Within PBEsol, CoNiAl2 (space group P4/mmm) is found to have a V/N of 11.5 Å³ per atom. Within PBEsol, the vanadium niobium oxide VNbO4 (space group Cmmm, #65) is found to have a V/N of 10.8 Å³ per atom. A two-dimensional crystal of aluminum vanadium telluride AlVTe4 (biaxial strain ε∥ = +1.6%) was studied in PBEsol, where its calculated band gap equals 0.00 eV. Within MACE-MPA-0 (machine-learned potential), tantalum arsenide (TaAs) (space group I4_1md, #109) is found to have a G_VRH of 130.3 GPa, a Hill Young's modulus EH of 321.1 GPa, a stiffness matrix element C11 of 377.7 GPa, a stiffness matrix element C12 of 153.8 GPa, a stiffness matrix element C13 of 121.7 GPa and a stiffness matrix element C33 of 276.5 GPa. Li2AgAuPd2O4 (space group Pmm2) (+1% biaxial strain in the (100) plane) was studied in PBE, where its V/N equals 13.0 Å³ per atom. Within PBE, the zinc cadmium tin oxide ZnCdSn2O6 (space group R3, #146) (+1.2% uniaxial deformation along [0001]) is found to have a lattice parameter along the a axis of 5.459 angstrom, a lattice constant c of 14.86 angstrom, a D_calc of 6.640 g cm⁻³, a mean distance to the closest neighbouring atom of 2.085 angstrom, a minimum distance from Zn to its nearest neighbors of 2.070 angstrom and a longest Zn bond length in the first coordination shell of 2.070 angstrom. Within r²SCAN, RbAgS (space group I4/mmm) is found to have a calculated lowest direct bandgap of 2.179 eV. the cadmium hafnium tin oxide Cd2HfSnO6 (space group C2/m, #12) was studied in SevenNet-0+D3(BJ) (machine-learned potential), where its formation enthalpy equals -2.07 eV atom⁻¹. LiTaNCl (space group P-6m2, #187) was studied in WC, where its calculated band gap equals 0.00 eV. Within PBEsol, the hafnium titanium niobium nitride Hf2Ti3NbN6 (space group Cm, #8) is found to have a D_calc of 9.135 g cm⁻³, a mean distance to the closest neighbouring atom of 2.127 angstrom, a lattice parameter along the a axis of 13.44 angstrom, a unit-cell parameter b of 3.068 angstrom, a lattice constant c of 6.144 angstrom and a cell angle beta (conventional cell) of 103.5 degrees. Within PBEsol, the indium gallium aluminum arsenide In2Ga3AlAs6 (space group Cm, #8) is found to have a calculated lowest direct bandgap of 0.196 eV. Ge7Si (space group P3m1) (-1% biaxial strain in the (0001) plane) was studied in PBE, where its lattice parameter along the a axis equals 4.003 angstrom, its lattice constant c equals 13.30 angstrom, its D_calc equals 4.827 g cm⁻³, its mean distance to the closest neighbouring atom equals 2.453 angstrom, its minimum distance from Ge to its nearest neighbors equals 2.424 angstrom and its longest Ge bond length in the first coordination shell equals 2.511 angstrom. NiCu intermetallic (space group R-3m, #166) (lattice fixed to that of TiCu) was studied in PBEsol (remark: doubtful: the average over energy may be far from the value at the Fermi level itself, and can even change the other way), where its density of states N(E) averaged over approximately EF ± 0.2 eV equals 1.352 states/eV per atom. Cr4Sn2CN (space group P-3m1, #164) was studied in PBE (remark: doubtful: it includes the strain energy of another functional's geometry), where its formation enthalpy equals -0.04 eV atom⁻¹. Within revPBE, SnGeO4 (space group Cmmm, #65) (remark: doubtful: the gap is so narrow that the bands may be crossed or inverted) is found to have a calculated band gap of 0.10 eV. Re2SSe2Te (space group P3m1, #156) was studied in PBE+D3(BJ), where its D_calc equals 9.772 g cm⁻³, its mean distance to the closest neighbouring atom equals 2.512 angstrom, its lattice parameter along the a axis equals 3.240 angstrom, its lattice constant c equals 12.89 angstrom and its mean distance d_avg of the 6 nearest atoms from the Re site equals 2.550 angstrom. Within HSE06@PBE, PbHfO2S (space group P4/mmm, #123) (at p = 5 GPa) is found to have a calculated lowest direct bandgap of 1.912 eV. Pb2ZrGeO6 (space group Amm2, #38) (under biaxial strain of -3.6% in the (100) plane) was studied in PBEsol, where its lowest optical-branch frequency at the BZ center (negative for an imaginary mode) equals -44.49 cm^-1, its average electronic part of the relative permittivity equals 6.170 and its isotropically averaged refractive index n(λ → ∞) equals 2.484. ScAl2BSb4 (space group P3m1, #156) was studied in PBE, where its D_calc equals 4.352 g cm⁻³, its mean distance to the closest neighbouring atom equals 2.567 angstrom, its lattice parameter along the a axis equals 4.216 angstrom, its lattice constant c equals 14.79 angstrom and its average distance from the Sb site to the atoms in its nearest-neighbour shell equals 2.622 angstrom. ReAg intermetallic (space group Pm-3m, #221) was studied in RPBE, where its formation enthalpy equals 1.24 eV atom⁻¹. the barium chromium antimonide BaCrSb2 (space group I4/mmm, #139) (at p = 4 GPa) was studied in PBE, where its V/N equals 27.8 Å³ per atom. Within PBE, the hafnium zirconium titanium oxide HfZr2TiO8 (space group Cmmm, #65) (under biaxial strain of -3% in the (001) plane) is found to have a V/N of 11.9 Å³ per atom. Within PBE, gallium (Ga) (space group Cmce, #64) (under biaxial strain of +1.2% in the (100) plane) is found to have a lattice parameter along the a axis of 4.565 angstrom, a unit-cell parameter b of 7.851 angstrom, a lattice constant c of 4.630 angstrom, a D_calc of 5.581 g cm⁻³, a mean distance to the closest neighbouring atom of 2.558 angstrom and a minimum distance from Ga to its nearest neighbors of 2.558 angstrom. Experiment gives Ga (A11, Cmce) a = 4.52 Å (293 K, on the paper's own axes). Experiment gives unstrained Ga (face-centred orthorhombic, Cmce) a density of 5.91 g/cm³ (293 K). Within PET-OMAD-S (machine-learned potential), hafnium orthosilicate (HfSiO4) (space group Cmmm, #65) (remark: without LO-TO splitting) is found to have an ω_max(Γ) of 848 cm^-1. Measurements on HfSiO4 (I41/amd) find a highest zone-centre phonon of 1022 cm⁻¹ (powder, Raman spectroscopy).